Relaxed structures from a DFT study of Ir on C's site in Si2CN4 (Aea2)

They can include metastable forms and reference structures, such as a clean host or a free molecule. Learned potentials proposed many of the starting structures, and made any amorphous part.

A periodic cell (C11IrN48Si24, charge -4, atomic moments summing to 0.8 μB), relaxed in r2SCAN with forces of up to 0.22 eV/Å left:
84
Lattice="10.9346 0 0 5.4673 -6.963 -7.2743 5.4673 6.963 -7.2743" pbc="T T T"
C 16.384 -0.012 -14.401
Ir 10.513 0.009 -12.583
C 19.574 0.098 -12.015
N 19.596 -1.209 -11.898
N 18.636 0.974 -11.85
N 13.973 -1.184 -11.725
C 13.835 0.019 -11.741
N 13.79 1.223 -11.672
C 10.854 0.047 -10.433
Si 10.426 -2.711 -9.828
N 10.845 -1.132 -9.824
Si 11.4 2.743 -9.78
Si 14.116 4.08 -9.768
Si 7.7 -4.143 -9.674
Si 13.101 -4.149 -9.727
Si 15.895 -2.916 -9.653
N 11.024 1.148 -9.723
Si 16.853 2.797 -9.68
Si 8.691 4.086 -9.735
N 16.335 -1.278 -9.41
C 16.426 -0.067 -9.422
N 16.518 1.137 -9.349
N 11.612 -3.729 -8.979
N 14.349 -3.231 -8.957
N 8.908 -3.114 -8.99
N 12.909 3.132 -8.961
N 7.449 3.19 -8.957
N 10.189 3.738 -8.951
N 15.641 3.794 -8.972
N 17.073 -3.953 -8.901
Si 11.441 -4.14 -7.323
Si 14.149 -2.894 -7.277
Si 8.808 -2.705 -7.324
Si 13.094 2.77 -7.304
Si 7.632 2.902 -7.275
Si 10.389 4.125 -7.296
Si 15.817 4.3 -7.271
N 10.965 -5.771 -7.165
Si 6.066 -4.196 -7.131
N 13.662 -1.283 -7.066
N 8.639 -1.03 -7.134
C 13.534 -0.082 -7.086
C 8.377 0.139 -7.101
N 10.855 5.745 -7.062
N 13.407 1.115 -7.031
N 8.136 1.315 -6.991
N 16.152 5.879 -6.956
N 7.552 -3.514 -6.566
N 15.672 -3.168 -6.558
N 6.109 3.164 -6.564
N 12.959 -3.905 -6.537
N 10.278 -3.16 -6.539
N 11.572 3.129 -6.521
N 14.307 3.689 -6.542
N 8.859 3.885 -6.522
N 6.232 -5.465 -6.007
Si 7.451 -4.35 -5.022
Si 4.849 -2.84 -4.865
Si 6 2.758 -4.91
Si 14.215 4.12 -4.88
Si 13.07 -4.342 -4.841
Si 10.326 -2.898 -4.833
Si 11.465 2.78 -4.84
Si 8.738 4.164 -4.823
N 4.923 -1.141 -4.653
C 5.415 -0.04 -4.697
N 5.903 1.064 -4.702
N 10.744 -1.247 -4.566
C 10.943 -0.061 -4.602
N 11.152 1.133 -4.579
N 8.812 -3.228 -4.151
N 11.562 -3.853 -4.093
N 6.166 -3.562 -4.077
N 3.356 -3.304 -4.118
N 7.498 3.19 -4.129
N 12.94 3.205 -4.072
N 4.716 3.519 -4.115
N 10.234 3.708 -4.069
N 2.879 -1.219 -2.254
N 8.223 -1.229 -2.256
C 2.778 -0.016 -2.25
C 8.112 -0.032 -2.248
N 2.71 1.19 -2.219
N 7.976 1.173 -2.201

A periodic cell (C11IrN48Si24, charge -1), relaxed in r2SCAN with forces of up to 0.46 eV/Å left:
84
Lattice="10.9346 0 0 5.4673 -6.963 -7.2743 5.4673 6.963 -7.2743" pbc="T T T"
C 16.395 0.008 -14.307
N 19.273 -1.216 -11.959
C 13.648 0.043 -11.889
C 19.175 -0.014 -11.927
N 13.552 1.25 -11.87
N 13.761 -1.158 -11.841
N 19.064 1.185 -11.821
Si 13.154 -4.311 -9.703
Si 7.672 -4.063 -9.685
Si 10.458 -2.813 -9.71
Si 15.804 -2.773 -9.71
Si 16.982 2.72 -9.713
Si 11.44 2.861 -9.714
Si 8.703 4.209 -9.694
Si 14.248 4.184 -9.638
N 10.82 -1.176 -9.453
C 10.957 0.023 -9.488
C 16.396 -0.03 -9.481
N 16.953 1.039 -9.479
N 11.093 1.221 -9.46
N 15.84 -1.101 -9.432
N 12.93 3.261 -8.957
N 11.647 -3.809 -8.949
N 17.156 -3.506 -8.946
N 14.371 -3.32 -8.935
N 8.943 -3.156 -8.947
N 7.504 3.237 -8.941
N 15.662 3.458 -8.945
N 10.215 3.815 -8.949
Si 11.472 -4.152 -7.272
Si 5.987 -3.897 -7.287
Si 8.776 -2.784 -7.272
Si 14.158 -2.839 -7.297
Si 7.711 2.817 -7.282
Si 13.083 2.792 -7.306
Si 15.882 3.903 -7.294
Si 10.39 4.163 -7.268
N 16.263 -5.442 -7.227
C 13.489 -0.062 -7.183
N 13.369 1.135 -7.185
N 13.572 -1.264 -7.14
C 8.35 0.042 -7.1
N 8.326 1.246 -7.127
N 5.422 5.485 -7.052
N 11.02 -5.754 -6.991
N 8.393 -1.16 -7.021
N 10.821 5.771 -7
N 13 -3.851 -6.518
N 7.518 -3.702 -6.517
N 10.276 -3.154 -6.508
N 15.706 -2.937 -6.516
N 6.173 2.943 -6.522
N 11.59 3.169 -6.519
N 14.362 3.607 -6.509
N 8.862 3.853 -6.52
Si 14.223 4.116 -4.88
Si 13.153 -4.174 -4.842
Si 7.669 -4.084 -4.84
Si 10.42 -2.805 -4.822
Si 4.911 -2.749 -4.816
Si 6.011 2.78 -4.825
Si 11.457 2.837 -4.834
Si 8.697 4.177 -4.839
N 10.889 -1.196 -4.568
C 10.974 0.009 -4.576
N 11.077 1.212 -4.542
N 5.325 -1.18 -4.378
C 5.429 0.02 -4.443
N 5.506 1.219 -4.438
N 6.126 -3.772 -4.124
N 11.615 -3.842 -4.108
N 3.39 -3.14 -4.096
N 8.872 -3.081 -4.082
N 7.526 3.15 -4.095
N 12.985 3.187 -4.097
N 4.808 3.811 -4.115
N 10.238 3.834 -4.112
N 7.864 0.976 -2.367
N 2.901 -1.113 -2.182
C 2.672 0.071 -2.157
N 2.447 1.256 -2.082
N 8.816 -1.181 -1.813
C 8.653 0.138 -1.808
Ir 10.136 0.007 -0.482

A periodic cell (C11IrN48Si24, charge -3, atomic moments summing to 1.6 μB), relaxed in r2SCAN with forces of up to 0.23 eV/Å left:
84
Lattice="10.9346 0 0 5.4673 -6.963 -7.2743 5.4673 6.963 -7.2743" pbc="T T T"
C 16.449 -0.021 -14.365
Ir 10.525 0.761 -13.73
N 13.861 -1.203 -11.88
C 13.713 -0.003 -11.918
N 13.594 1.195 -11.876
C 18.92 -0.157 -11.798
N 18.43 0.946 -11.771
N 19.36 -1.282 -11.738
Si 13.168 -4.141 -9.75
Si 10.427 -2.834 -9.75
Si 16.974 2.839 -9.758
Si 7.687 -4.169 -9.719
Si 15.921 -2.82 -9.741
Si 11.54 2.845 -9.72
Si 14.277 4.149 -9.742
Si 8.757 4.162 -9.691
N 10.78 -1.186 -9.55
N 16.336 -1.183 -9.566
C 10.987 0.004 -9.535
C 16.434 0.021 -9.497
N 11.197 1.191 -9.447
N 16.529 1.219 -9.37
N 11.659 -3.765 -8.991
N 17.106 -3.825 -8.995
N 8.913 -3.186 -8.984
N 14.378 -3.144 -9.039
N 7.552 3.157 -8.963
N 13.058 3.183 -8.961
N 10.294 3.769 -8.955
N 15.784 3.846 -8.982
Si 5.901 -4.223 -7.28
Si 11.523 -4.145 -7.313
Si 8.75 -2.85 -7.297
Si 14.221 -2.781 -7.348
Si 7.669 2.821 -7.293
Si 13.224 2.839 -7.289
Si 10.451 4.124 -7.287
Si 15.957 4.359 -7.29
N 11.099 -5.788 -7.158
N 13.611 -1.186 -7.206
N 8.428 -1.198 -7.063
C 8.23 -0.009 -7.068
C 13.626 0.014 -7.119
N 8.049 1.184 -7.023
N 13.615 1.218 -6.985
N 10.859 5.743 -6.978
N 5.363 5.947 -7.018
N 15.806 -2.862 -6.712
N 7.519 -3.797 -6.571
N 13.027 -3.804 -6.593
N 10.279 -3.213 -6.566
N 11.676 3.15 -6.556
N 6.17 3.194 -6.56
N 8.929 3.763 -6.552
N 14.412 3.824 -6.558
N 4.232 -4.894 -5.346
Si 13.434 -4.377 -4.948
Si 7.708 -4.138 -4.893
Si 4.855 -3.104 -4.943
Si 10.508 -2.896 -4.878
Si 6.02 2.72 -4.911
Si 11.5 2.787 -4.882
Si 8.754 4.133 -4.882
Si 14.256 4.094 -4.88
N 10.829 -1.226 -4.687
C 5.469 -0.117 -4.661
C 10.962 -0.032 -4.682
N 5.715 1.093 -4.661
N 5.228 -1.288 -4.604
N 11.077 1.172 -4.632
N 11.719 -3.827 -4.154
N 7.539 3.147 -4.154
N 6.275 -3.697 -4.072
N 8.965 -3.199 -4.142
N 3.348 -3.078 -4.061
N 13.02 3.113 -4.138
N 4.812 3.689 -4.123
N 10.285 3.775 -4.15
N 8.339 -1.195 -2.279
C 8.21 0.001 -2.255
N 2.637 1.181 -2.189
N 8.05 1.196 -2.197
C 2.795 -0.011 -2.096
N 2.982 -1.192 -1.946

A periodic cell (C11IrN48Si24, charge -2, atomic moments summing to 0.8 μB), relaxed in r2SCAN with forces of up to 0.45 eV/Å left:
84
Lattice="10.9346 0 0 5.4673 -6.963 -7.2743 5.4673 6.963 -7.2743" pbc="T T T"
C 16.411 0.01 -14.308
N 19.257 -1.208 -11.892
C 13.651 0.025 -11.882
C 19.154 -0.005 -11.91
N 13.523 1.227 -11.851
N 13.805 -1.172 -11.837
N 19.015 1.189 -11.825
Si 13.146 -4.312 -9.698
Si 7.664 -4.096 -9.683
Si 10.438 -2.812 -9.703
Si 15.821 -2.829 -9.699
Si 16.968 2.732 -9.715
Si 11.453 2.864 -9.718
Si 8.712 4.183 -9.701
Si 14.244 4.203 -9.658
C 16.435 -0.054 -9.493
C 10.945 0.024 -9.487
N 16.92 1.049 -9.498
N 11.091 1.221 -9.478
N 10.799 -1.174 -9.432
N 15.957 -1.16 -9.436
N 8.914 -3.153 -8.95
N 7.512 3.21 -8.951
N 12.943 3.247 -8.964
N 15.659 3.481 -8.95
N 11.631 -3.8 -8.95
N 17.119 -3.647 -8.938
N 14.354 -3.291 -8.94
N 10.222 3.801 -8.947
Si 11.477 -4.141 -7.275
Si 5.927 -4.03 -7.25
Si 8.739 -2.811 -7.269
Si 14.174 -2.802 -7.301
Si 7.695 2.818 -7.281
Si 13.126 2.835 -7.305
Si 15.922 4.03 -7.315
Si 10.396 4.158 -7.272
N 13.562 -1.224 -7.172
C 13.525 -0.018 -7.17
N 5.618 5.55 -7.193
C 8.3 0.021 -7.083
N 8.264 1.225 -7.108
N 13.456 1.184 -7.122
N 11.066 -5.755 -6.973
N 8.355 -1.183 -7.007
N 10.801 5.776 -7.017
N 5.179 -5.451 -6.834
N 7.5 -3.751 -6.529
N 12.998 -3.805 -6.521
N 10.258 -3.167 -6.521
N 15.729 -2.864 -6.545
N 6.164 2.986 -6.529
N 11.614 3.184 -6.524
N 14.38 3.703 -6.523
N 8.877 3.824 -6.519
Si 13.153 -4.162 -4.854
Si 7.657 -4.105 -4.852
Si 14.223 4.139 -4.878
Si 10.407 -2.821 -4.834
Si 4.917 -2.738 -4.84
Si 6.005 2.801 -4.838
Si 11.472 2.828 -4.845
Si 8.706 4.157 -4.837
N 10.868 -1.206 -4.596
C 10.974 -0.004 -4.606
N 11.102 1.196 -4.587
C 5.416 0.031 -4.453
N 5.505 1.229 -4.481
N 5.291 -1.165 -4.356
N 11.618 -3.83 -4.114
N 6.133 -3.745 -4.12
N 3.403 -3.151 -4.105
N 8.872 -3.116 -4.1
N 7.517 3.158 -4.095
N 12.992 3.182 -4.1
N 4.803 3.82 -4.109
N 10.242 3.797 -4.11
N 7.859 0.998 -2.348
N 2.915 -1.143 -2.191
C 2.704 0.043 -2.17
N 2.523 1.234 -2.11
N 8.744 -1.18 -1.899
C 8.65 0.137 -1.786
Ir 10.103 0.054 -0.461

A periodic cell (C11IrN48Si24, charge +2, atomic moments summing to 0.8 μB), relaxed in r2SCAN with forces of up to 0.12 eV/Å left:
84
Lattice="10.9346 0 0 5.4673 -6.963 -7.2743 5.4673 6.963 -7.2743" pbc="T T T"
C 16.355 0.06 -14.293
Ir 10.398 -0.185 -13.588
N 19.87 -0.924 -12.284
C 19.227 0.129 -11.993
C 13.671 0.036 -11.854
N 13.803 -1.162 -11.841
N 13.524 1.233 -11.808
N 18.753 1.192 -11.792
Si 7.697 -4.074 -9.721
Si 13.164 -4.122 -9.677
Si 10.434 -2.79 -9.692
Si 15.871 -2.792 -9.704
Si 16.946 2.819 -9.741
Si 11.426 2.86 -9.703
Si 8.7 4.197 -9.693
Si 14.173 4.182 -9.698
N 10.75 -1.151 -9.49
C 10.907 0.045 -9.478
C 16.459 -0.003 -9.501
N 16.624 1.189 -9.538
N 16.321 -1.196 -9.413
N 11.041 1.242 -9.427
N 12.944 3.229 -8.963
N 15.675 3.682 -8.964
N 10.22 3.85 -8.954
N 11.644 -3.751 -8.938
N 17.097 -3.78 -8.943
N 8.912 -3.143 -8.945
N 14.366 -3.124 -8.94
N 7.491 3.208 -8.945
Si 11.462 -4.108 -7.266
Si 6.018 -3.953 -7.256
Si 8.753 -2.79 -7.271
Si 14.179 -2.744 -7.278
Si 7.733 2.777 -7.29
Si 13.088 2.838 -7.3
Si 15.897 3.829 -7.305
Si 10.374 4.209 -7.278
C 8.256 -0.008 -7.067
N 8.263 1.196 -7.112
N 5.709 5.443 -7.071
N 11.052 -5.71 -6.971
N 8.256 -1.21 -6.972
N 13.673 -1.17 -6.988
C 13.589 0.031 -7.048
N 13.497 1.232 -7.045
N 10.73 5.829 -6.989
N 5.409 -5.579 -6.792
N 7.538 -3.792 -6.523
N 13.009 -3.794 -6.528
N 10.27 -3.094 -6.524
N 15.724 -3.011 -6.53
N 6.172 2.944 -6.505
N 11.611 3.252 -6.532
N 8.862 3.827 -6.524
N 14.377 3.752 -6.544
Si 10.368 -2.694 -4.853
Si 11.49 2.92 -4.855
Si 14.295 4.164 -4.891
Si 7.673 -4.118 -4.829
Si 13.074 -4.033 -4.849
Si 4.917 -2.777 -4.823
Si 6.046 2.755 -4.783
Si 8.726 4.183 -4.845
N 10.697 -1.062 -4.596
C 10.998 0.107 -4.6
N 5.21 -1.174 -4.455
N 11.311 1.273 -4.545
C 5.453 0.002 -4.448
N 5.689 1.179 -4.359
N 6.132 -3.774 -4.117
N 11.592 -3.669 -4.105
N 3.411 -3.204 -4.09
N 8.86 -3.094 -4.105
N 7.546 3.185 -4.083
N 12.98 3.448 -4.09
N 4.826 3.797 -4.11
N 10.243 3.825 -4.1
N 2.628 1.258 -2.363
C 2.721 0.056 -2.309
N 2.81 -1.145 -2.218
N 8.46 -1.155 -2.065
C 8.271 0.036 -2.127
N 8.106 1.23 -2.098

A periodic cell (C11IrN48Si24, charge -5), relaxed in r2SCAN with forces of up to 0.54 eV/Å left:
84
Lattice="10.9346 0 0 5.4673 -6.963 -7.2743 5.4673 6.963 -7.2743" pbc="T T T"
C 16.384 -0.007 -14.396
Ir 10.486 -0.025 -12.521
C 19.605 0.111 -11.967
N 18.636 0.981 -11.857
N 19.557 -1.214 -11.821
N 13.971 -1.196 -11.722
C 13.828 0.007 -11.729
N 13.79 1.21 -11.653
C 10.851 0.071 -10.4
Si 10.415 -2.694 -9.824
N 10.834 -1.125 -9.775
Si 11.407 2.725 -9.757
Si 14.126 4.077 -9.779
Si 13.094 -4.15 -9.726
Si 7.695 -4.146 -9.681
Si 15.896 -2.926 -9.657
Si 16.847 2.801 -9.686
Si 8.693 4.086 -9.733
N 11.068 1.133 -9.62
N 16.337 -1.286 -9.413
C 16.437 -0.074 -9.427
N 16.536 1.129 -9.354
N 11.606 -3.732 -8.981
N 14.346 -3.227 -8.962
N 8.897 -3.124 -8.985
N 7.446 3.191 -8.96
N 12.916 3.157 -8.952
N 15.638 3.783 -8.974
N 17.068 -3.964 -8.907
N 10.192 3.749 -8.949
Si 11.437 -4.131 -7.325
Si 14.156 -2.892 -7.279
Si 8.794 -2.713 -7.323
Si 13.113 2.795 -7.297
Si 7.619 2.909 -7.277
Si 10.391 4.125 -7.294
Si 15.826 4.403 -7.29
N 10.97 -5.767 -7.166
Si 6.069 -4.25 -7.132
N 13.705 -1.264 -7.073
N 8.61 -1.036 -7.126
C 13.568 -0.063 -7.086
C 8.354 0.136 -7.103
N 10.844 5.75 -7.053
N 16.134 5.987 -7.098
N 13.444 1.134 -7.022
N 8.112 1.313 -7.001
N 7.542 -3.523 -6.57
N 15.673 -3.2 -6.562
N 6.107 3.199 -6.567
N 12.95 -3.879 -6.539
N 10.269 -3.161 -6.54
N 11.578 3.135 -6.52
N 14.318 3.724 -6.545
N 8.864 3.871 -6.52
N 6.254 -5.504 -6.009
Si 7.415 -4.398 -5.045
Si 4.861 -2.872 -4.87
Si 5.988 2.771 -4.921
Si 14.221 4.146 -4.878
Si 13.076 -4.346 -4.843
Si 10.316 -2.909 -4.832
Si 11.471 2.777 -4.84
Si 8.733 4.153 -4.823
N 4.972 -1.167 -4.675
C 5.429 -0.05 -4.723
N 5.884 1.069 -4.736
N 10.738 -1.251 -4.581
C 10.936 -0.065 -4.614
N 11.144 1.129 -4.594
N 8.804 -3.236 -4.158
N 11.565 -3.852 -4.099
N 6.16 -3.602 -4.067
N 3.356 -3.289 -4.118
N 7.494 3.179 -4.13
N 12.947 3.191 -4.081
N 4.712 3.513 -4.105
N 10.23 3.696 -4.073
N 2.886 -1.219 -2.253
N 8.216 -1.227 -2.298
C 8.113 -0.031 -2.262
C 2.775 -0.018 -2.248
N 2.712 1.189 -2.223
N 7.975 1.174 -2.199

A periodic cell (C23IrN96Si48, charge -1), relaxed in r2SCAN:
168
Lattice="0 -13.9259 0 0 0 -14.5487 10.9346 -6.963 -7.2743" pbc="T T T"
N 10.916 -8.06 -21.725
Ir 10.517 -20.321 -21.168
N 10.292 -16.917 -21.104
N 9.517 -19.251 -20.306
Si 7.78 -18.237 -19.426
Si 10.394 -16.709 -19.394
Si 8.737 -9.797 -19.404
C 10.895 -13.899 -19.111
N 8.33 -8.198 -19.085
N 10.676 -15.081 -19.011
C 7.976 -7.056 -18.964
N 7.605 -5.915 -18.802
N 6.209 -17.699 -18.669
N 7.526 -10.789 -18.658
N 10.251 -10.135 -18.652
N 8.908 -17.172 -18.63
Si 8.719 -16.785 -16.976
Si 7.665 -11.139 -16.977
Si 4.929 -9.785 -16.964
Si 10.396 -9.777 -16.978
Si 6.005 -4.163 -17.01
C 10.922 -6.954 -16.759
N 8.325 -15.158 -16.706
C 8.176 -13.963 -16.735
N 8.023 -12.765 -16.7
N 5.322 -8.163 -16.704
N 10.726 -8.144 -16.697
C 5.423 -6.958 -16.717
N 5.514 -5.757 -16.66
N 7.512 -17.757 -16.217
N 10.241 -17.12 -16.213
N 6.151 -10.762 -16.227
N 3.409 -10.151 -16.22
N 8.887 -10.171 -16.229
N 4.801 -3.168 -16.241
Si 4.946 -16.761 -14.564
Si 5.988 -11.12 -14.55
Si 8.73 -9.806 -14.553
Si 2.201 -4.155 -14.551
Si 7.669 -18.094 -14.543
Si 10.4 -16.76 -14.543
Si 0.447 -11.198 -14.497
Si 3.232 -9.813 -14.541
N 5.318 -15.135 -14.278
N 10.768 -15.13 -14.281
C 5.465 -13.94 -14.31
N 5.616 -12.744 -14.277
N 2.862 -8.183 -14.265
N 8.356 -8.182 -14.287
C 2.704 -6.987 -14.3
C 8.2 -6.987 -14.305
N 2.545 -5.791 -14.271
N 8.045 -5.792 -14.258
N 6.158 -17.723 -13.797
N 8.89 -17.124 -13.79
N 2.028 -10.807 -13.803
N 7.506 -10.764 -13.801
N 4.767 -10.152 -13.804
N 10.248 -10.164 -13.807
N 0.695 -3.763 -13.809
N 3.434 -3.198 -13.809
Si 8.742 -16.759 -12.114
Si 2.196 -11.115 -12.122
Si 7.668 -11.116 -12.124
Si 4.933 -9.787 -12.131
Si 10.412 -9.805 -12.131
Si 0.537 -4.126 -12.14
Si 6.002 -4.145 -12.12
Si 3.273 -2.81 -12.14
N 2.92 -15.108 -11.885
N 8.377 -15.128 -11.862
C 2.743 -13.916 -11.868
C 8.204 -13.936 -11.887
N 8.032 -12.743 -11.855
N 5.315 -8.16 -11.876
N 10.786 -8.179 -11.879
C 5.469 -6.965 -11.892
N 0.169 -5.749 -11.863
N 2.586 -12.724 -11.775
N 5.623 -5.77 -11.849
N 7.513 -17.709 -11.367
N 10.251 -17.129 -11.362
N 0.709 -10.682 -11.367
N 6.156 -10.747 -11.375
N 8.895 -10.156 -11.387
N 3.424 -10.137 -11.38
N 2.051 -3.767 -11.383
N 4.784 -3.176 -11.378
Si 7.674 -18.061 -9.687
Si 10.415 -16.774 -9.677
Si 4.938 -16.737 -9.703
Si 0.536 -11.09 -9.71
Si 6.005 -11.093 -9.694
Si 3.267 -9.774 -9.706
Si 8.747 -9.776 -9.712
Si 2.204 -4.128 -9.71
C 5.466 -13.912 -9.462
N 0.182 -12.728 -9.477
N 8.362 -8.15 -9.484
C 2.732 -6.951 -9.476
C 8.204 -6.956 -9.483
N 5.294 -15.105 -9.448
N 10.829 -15.149 -9.447
N 5.637 -12.72 -9.417
N 2.896 -8.145 -9.448
N 2.569 -5.757 -9.444
N 8.027 -5.765 -9.442
N 6.156 -17.695 -8.951
N 7.519 -10.725 -8.953
N 10.252 -10.15 -8.965
N 0.691 -3.771 -8.956
N 3.424 -3.171 -8.953
N 8.888 -17.09 -8.94
N 2.048 -10.732 -8.945
N 4.781 -10.129 -8.947
Si 8.727 -16.707 -7.261
Si 2.203 -11.107 -7.274
Si 7.697 -11.067 -7.275
Si 4.935 -9.773 -7.268
Si 10.45 -9.688 -7.3
Si 0.54 -4.152 -7.285
Si 6.012 -4.13 -7.272
Si 3.272 -2.822 -7.273
C 0.003 -6.975 -7.051
N 2.878 -15.125 -7.013
N 8.244 -15.097 -7.04
C 2.726 -13.931 -7.047
C 8.161 -13.895 -7.047
N 2.571 -12.736 -7.023
N 8.065 -12.692 -6.999
N 5.271 -8.143 -6.997
C 5.452 -6.951 -7.044
N 0.171 -5.781 -7.038
N 5.625 -5.761 -7.033
N 7.516 -17.713 -6.525
N 0.692 -10.754 -6.516
N 6.172 -10.72 -6.526
N 3.426 -10.157 -6.512
N 8.916 -10.09 -6.539
N 2.053 -3.795 -6.532
N 4.785 -3.174 -6.531
Si 6.002 -11.113 -4.857
Si 2.216 -4.158 -4.856
Si 4.976 -16.767 -4.848
Si 0.536 -11.126 -4.84
Si 3.264 -9.805 -4.832
N 5.279 -15.118 -4.597
C 5.444 -13.928 -4.636
N 0.161 -12.753 -4.593
N 5.596 -12.73 -4.619
N 2.877 -8.182 -4.568
C 2.727 -6.987 -4.618
N 2.571 -5.792 -4.612
C 0.006 -0.021 -4.623
N 2.049 -10.779 -4.083
N 4.787 -10.144 -4.094
N 0.699 -3.803 -4.106
N 3.445 -3.21 -4.107
Si 2.187 -11.139 -2.398
Si 0.533 -4.159 -2.425
Si 3.278 -2.84 -2.434
N 2.885 -15.144 -2.187
C 2.729 -13.951 -2.181
C 0.027 -6.988 -2.198
N 0.163 -5.789 -2.17
N 2.588 -12.755 -2.125
N 2.059 -3.813 -1.685
N 0.67 -10.807 -1.65

A periodic cell (C23IrN96Si48, charge +1), relaxed in r2SCAN with forces of up to 0.12 eV/Å left:
168
Lattice="0 -13.9259 0 0 0 -14.5487 10.9346 -6.963 -7.2743" pbc="T T T"
N 10.737 -19.487 -21.387
N 10.253 -16.94 -21.077
Ir 10.414 -7.18 -20.928
Si 8.852 -9.756 -19.464
N 8.92 -7.935 -19.544
Si 7.605 -18.016 -19.376
Si 10.385 -16.73 -19.373
C 8.293 -6.882 -19.267
N 7.831 -5.809 -19.058
N 10.68 -15.128 -18.988
N 7.526 -10.477 -18.663
N 10.309 -10.171 -18.67
N 8.882 -17.157 -18.636
Si 8.72 -16.702 -16.968
Si 7.705 -11.012 -17.014
Si 10.461 -9.779 -16.986
Si 4.933 -9.744 -16.979
Si 5.978 -4.086 -16.958
C 8.213 -13.861 -16.867
N 8.094 -12.66 -16.921
N 8.333 -15.061 -16.783
N 10.826 -8.142 -16.798
C 5.445 -6.916 -16.752
N 5.622 -5.724 -16.754
N 5.277 -8.111 -16.705
N 6.186 -10.694 -16.254
N 7.499 -17.663 -16.221
N 10.238 -17.063 -16.227
N 3.425 -10.145 -16.233
N 8.938 -10.098 -16.238
N 4.766 -3.134 -16.207
Si 6.037 -11.1 -14.582
Si 3.276 -9.825 -14.553
Si 8.764 -9.755 -14.557
Si 2.283 -4.244 -14.563
Si 7.665 -18.048 -14.55
Si 4.925 -16.725 -14.527
Si 10.397 -16.716 -14.545
Si 0.514 -10.981 -14.535
N 5.695 -12.736 -14.373
N 2.85 -5.821 -14.38
N 10.759 -15.091 -14.283
C 5.485 -13.921 -14.326
N 8.389 -8.133 -14.296
C 2.84 -7.025 -14.337
C 8.216 -6.94 -14.33
N 8.044 -5.747 -14.312
N 5.278 -15.105 -14.223
N 2.834 -8.227 -14.234
N 0.317 -1.61 -14.217
N 6.149 -17.704 -13.798
N 8.883 -17.086 -13.799
N 2.046 -10.796 -13.804
N 7.543 -10.731 -13.822
N 4.792 -10.172 -13.82
N 10.277 -10.119 -13.813
N 0.717 -4.122 -13.797
N 3.405 -3.185 -13.791
Si 8.728 -16.748 -12.117
Si 2.196 -11.13 -12.117
Si 7.684 -11.111 -12.147
Si 4.942 -9.793 -12.147
Si 10.426 -9.782 -12.133
Si 0.594 -4.245 -12.076
Si 6.005 -4.155 -12.124
Si 3.284 -2.826 -12.116
C 2.729 -13.944 -11.864
C 8.203 -13.933 -11.886
N 8.044 -12.738 -11.888
N 5.3 -8.165 -11.893
C 5.462 -6.971 -11.907
N 5.622 -5.777 -11.862
N 2.908 -15.134 -11.823
N 8.361 -15.128 -11.823
N 2.54 -12.754 -11.845
N 10.797 -8.164 -11.834
C 0.001 -6.992 -11.704
N 0.247 -5.817 -11.609
N 7.521 -17.734 -11.371
N 10.244 -17.127 -11.376
N 0.676 -10.747 -11.385
N 6.167 -10.745 -11.396
N 3.424 -10.157 -11.395
N 8.908 -10.153 -11.391
N 2.09 -3.81 -11.362
N 4.8 -3.177 -11.374
Si 7.66 -18.115 -9.698
Si 10.383 -16.784 -9.704
Si 4.968 -16.727 -9.705
Si 0.518 -11.081 -9.697
Si 5.995 -11.096 -9.722
Si 3.264 -9.771 -9.724
Si 8.763 -9.818 -9.712
Si 2.253 -4.139 -9.679
C 0.017 -13.905 -9.501
C 5.489 -13.911 -9.473
N 2.885 -8.145 -9.484
C 8.246 -7.004 -9.452
C 2.77 -6.946 -9.458
N 10.745 -15.173 -9.391
N 5.367 -15.109 -9.45
N 0.127 -12.706 -9.435
N 5.613 -12.712 -9.432
N 8.501 -8.183 -9.391
N 7.998 -5.824 -9.444
N 2.658 -5.748 -9.372
N 2.04 -10.726 -8.963
N 7.51 -10.741 -8.968
N 10.262 -10.305 -8.982
N 4.781 -10.118 -8.971
N 3.452 -3.137 -8.953
N 6.162 -17.713 -8.934
N 8.886 -17.163 -8.935
N 0.729 -3.777 -8.95
Si 8.705 -16.731 -7.282
Si 2.202 -11.07 -7.283
Si 7.651 -11.119 -7.303
Si 10.481 -10.105 -7.318
Si 4.933 -9.744 -7.3
Si 0.567 -4.127 -7.272
Si 5.984 -4.12 -7.257
Si 3.288 -2.765 -7.283
N 8.191 -15.144 -7.057
C 8.102 -13.942 -7.073
N 2.886 -15.077 -7.019
C 2.737 -13.882 -7.046
N 2.587 -12.688 -7.01
N 7.998 -12.743 -7.028
N 5.315 -8.121 -7.031
C 0.015 -6.939 -7.031
C 5.432 -6.921 -7.031
N 0.205 -5.749 -6.993
N 5.556 -5.724 -6.958
N 8.944 -10.226 -6.557
N 7.53 -17.753 -6.511
N 0.687 -10.722 -6.532
N 6.169 -10.688 -6.541
N 3.424 -10.1 -6.539
N 2.088 -3.757 -6.542
N 4.808 -3.091 -6.519
Si 0.537 -11.11 -4.862
Si 6.03 -10.996 -4.858
Si 3.254 -9.748 -4.861
Si 2.248 -4.113 -4.871
Si 4.921 -16.635 -4.843
N 5.266 -14.997 -4.582
C 0.027 -13.934 -4.612
C 5.533 -13.82 -4.595
N 0.192 -12.74 -4.603
N 2.859 -8.127 -4.598
C 2.766 -6.925 -4.624
N 2.677 -5.723 -4.584
N 5.815 -12.645 -4.547
N 6.13 -17.614 -4.081
N 2.05 -10.735 -4.107
N 4.777 -10.085 -4.112
N 0.718 -3.8 -4.135
N 3.417 -3.104 -4.098
Si 0.592 -4.223 -2.485
Si 2.206 -11.111 -2.435
Si 3.249 -2.798 -2.41
C 2.7 -13.927 -2.165
N 2.572 -12.729 -2.161
C 0.041 -7.032 -2.215
N 0.278 -5.854 -2.245
N 2.825 -15.123 -2.1
N 0.686 -10.763 -1.67
N 2.065 -3.824 -1.676
